Computed values

| crystal | symmetry | case | method | volume [A^3/atom] | experiment |
|---|---|---|---|---|---|
| Ba₂Zn₂SnAs | P6̄m2 | - | AM05 | 28 | - |
| vacancy-ordered double perovskite cesium tellurium chloride | - | - | DFT-PBEsol | 31 | volume 31.69 Å³/atom (diffraction) |
| Cu₃Si (tricopper silicide) | Pm3̄m | - | vdW-DF-cx | 12 | - |
| full-Heusler Co₂MnSb | - | external pressure of 1.5 GPa | CHGNet 0.3.0 (machine-learned potential) | 13 | - |